Computed values

We ran r²SCAN on CuSr2O2F2 in No. 139 and found that its maximum atomic magnetic moment μ_max is 0.47 μ_B, its spontaneous magnetization is 0.00 T and its energy gain of the FM state over the most stable alternative spin configuration is -33 meV per magnetic atom.

When LiMn2GaN in P4/mmm is calculated with r²SCAN, the net magnetization is 0.0 Bohr magnetons per atom.

We ran r²SCAN on Ni2TiMgSi2 in No. 11 and found that its net magnetization is 0.0 Bohr magnetons per atom.

We ran r²SCAN on YPt2Cu3 in Imm2 and found that its heat of formation is -0.6 eV atom⁻¹.

When yttrium hydride oxide in No. 62 is calculated with r²SCAN, the bulk elastic modulus is 124 GPa.

We ran GGA-PBEsol on Ni6Mg2BH in No. 225 and found that its average volume per atom is 10 Å³ per atom.

We ran r²SCAN on Co2YB2C in No. 139 and found that its net magnetization is 0.0 Bohr magnetons per atom.

When CuNi2Mn in No. 139 is calculated with GGA-PBE, the calculated band gap is 0.0 eV.

We ran r²SCAN on TcV2Si in No. 216 and found that its calculated band gap is 0.0 eV.

When NbNaSe2 in No. 194 is calculated with r2SCAN+rVV10, the average volume per atom is 20 Å³ per atom. As measured, it has a volume of 20.10 Å³/atom (diffraction).

We ran HSE on lead fluorosilicate in No. 166 and found that its calculated band gap is 7.7 eV.

We ran r2SCAN+rVV10 on cesium copper trichloride in No. 139 and found that its heat of formation is -1.5 eV atom⁻¹.